* tetragonal NaCuCdTe₂ (space group P4̄m2, no. 115): PET-OMat-S (machine-learned potential) (remark: without LO-TO splitting) highest-frequency Γ mode without LO–TO splitting 224 cm⁻¹
* orthorhombic AuIn₄ (space group Ccce, no. 68), biaxial ε∥ = -2%, (010) plane: WC density of electronic states g(E) within roughly 0.2 eV on either side of the Fermi level 0.412 states/eV per atom
* orthorhombic ordered Ge₀.₁₂₅Si₀.₈₇₅ (space group Cmm2, no. 35), pressure: 4.5 GPa: PBE volume 21.0 A^3/atom
* orthorhombic ZnSiN2 (space group Pna21): PBEsol mh* (harmonic average over directions) 1.185 mₑ
* cubic B₄PN₃ (space group P4̄3m, no. 215): PBE0 calculated minimum direct energy gap 3.613 eV
* orthorhombic BN (space group Fmm2, no. 42), -1.2% strain applied along the [100] axis: rVV10 mh* (harmonic average over directions) 0.931 mₑ, total energy per atom referenced to zero strain 3.530 meV/atom, applied uniaxial stress (σ > 0 for tension) -10.10 GPa
* triclinic Hf₂ZrGe₃N₈ (space group P1, no. 1): r²SCAN+D3(BJ)-ATM average electron effective mass 1.32 mₑ
* rhombohedral In₂GaAlS₆ (space group R3, no. 146), R3 configuration, 88% heteroatomic pairs: PBEsol mh* (harmonic average over directions) 0.639 mₑ, total energy minus that of the R3 configuration in which 25% of pairs are unlike 17.48 meV/atom
* Li6SbBi (space group R-3m), +0.5% biaxial strain in the (0001) plane: PBEsol mh* (harmonic average over directions) 0.220 mₑ, total energy per atom referenced to zero strain 0.124 meV/atom, mean biaxial stress (tension positive) 0.467 GPa
* monoclinic Cd₃ZnTe₂Se₂ (space group Pm, no. 6), biaxial ε∥ = -0.75%, (001) plane: SCAN calculated minimum direct energy gap 0.807 eV
* rhombohedral LuAlO₃ (space group R3c, no. 161): PBEsol calculated E_gap 4.98 eV
* 2H-SiC (space group P6₃mc, no. 186), -0.75% strain applied along the [112̄0] axis: PBEsol volume 10.3 A^3/atom; vs observed: unstrained SiC (P63mc): volume = 10.34 Å³/atom (diffraction)
* NaYIr5Au5 (space group Cmm2): PBEsol volume 18.3 A^3/atom
* orthorhombic NbO₂ (space group Pbca, no. 61), biaxial ε∥ = +1%, (001) plane: PBE a-axis length 5.062 Å, lattice parameter b 5.370 Å, c lattice constant 9.795 Å, mass per unit volume 6.232 g/cm3, mean nearest-neighbor separation 2.075 Å, shortest center-to-vertex distance in the O coordination polyhedron 2.042 Å; vs observed: unstrained NbO2 (I41/a): density = 5.9 g/cm³ (single crystal, 293 K)
* tetragonal Ge₂ZrTiO₆ (space group P4/mmm, no. 123): PBEsol (remark: doubtful) mh* (harmonic average over directions) 1.575 mₑ
* cubic AlSb (space group F4̄3m, no. 216): PBEsol+D3 volume 29.2 A^3/atom; vs observed: volume = 28.86 Å³/atom (diffraction)
* rhombohedral ZrGe₂N₄ (space group R3m, no. 160): WC average electron effective mass 0.15 mₑ
* TiSTe (space group P-3m1), on the lattice of MoSTe: r²SCAN+rVV10 density of electronic states g(E) within roughly 0.2 eV on either side of the Fermi level 0.802 states/eV per atom, spin polarization near EF 27.11 %, maximum atom-resolved spin moment 0.255 μB
* rhombohedral ordered Mg₀.₅Zn₀.₅O (space group R3̄m, no. 166): rigid-ion Morse (force field) energy difference ΔE with respect to the Pm phase -95.69 meV/atom
* GeSi5N8 (space group Pm), -3% biaxial strain in the (001) plane, other dimensions held: HSE06@PBE calculated minimum direct energy gap 6.169 eV
* trigonal NbMoN₂ (space group P3̄m1, no. 164), biaxial ε∥ = +1%, (0001) plane: r2SCAN volume 10.6 A^3/atom
* Ba2ZrSi2O8 (space group P4bm), -3% biaxial strain in the (001) plane: PBE calculated minimum direct energy gap 4.483 eV
* B1 TlCl: PBE+SOC mh* (harmonic average over directions) 0.503 mₑ; vs observed: TlCl (CsCl structure, Pm-3m): hole mass = 0.58 m_e (along parallel, polaron mass, X point)
* fluorite MgF₂: GW (G₀W₀@PBE) calculated E_gap 10.12 eV; vs observed: MgF2 (P42/mnm): optical gap = 11.8 eV (single crystal, approximate one-photon absorption edge)
* tetragonal Ba₂TiSnO₆ (space group P4mm, no. 99), +3% strain along the [110] axis, no transverse cell relaxation: PBEsol total energy per atom referenced to zero strain 9.396 meV/atom, applied uniaxial stress (σ > 0 for tension) 7.397 GPa
* trigonal ordered In₀.₅Ga₀.₅Sb (space group P3m1, no. 156): PBE volume 33.3 A^3/atom
* 1T-SnSe₂, +1% strain applied along the [11̄00] axis: MACE-MPA-0+D3(BJ) (machine-learned potential) lowest zone-center optical phonon frequency (negative if imaginary) 116.2 cm⁻¹
* trigonal GaAlNAs (space group P3m1, no. 156), -1.5% strain applied along the [0001] axis: PBE volume 16.5 A^3/atom
* tetragonal CsS₂ (space group I4/mmm, no. 139): r2SCAN density of electronic states g(E) within roughly 0.2 eV on either side of the Fermi level 1.474 states/eV per atom, mean Fermi velocity ⟨vF⟩ 1.908 10⁵ m/s
* Ba3ZrTi2O9 (space group Pmm2), at 8 GPa: r2SCAN average electron effective mass 1.17 mₑ
* LuN (space group Fm-3m): PBE+D3 calculated E_gap 0.00 eV; vs observed: band gap = 1.6 eV (rock-salt)
* tetragonal HfZr₂TiO₈ (space group P4̄m2, no. 115): MACE-MPA-0+D3(BJ) (machine-learned potential) volume 11.0 A^3/atom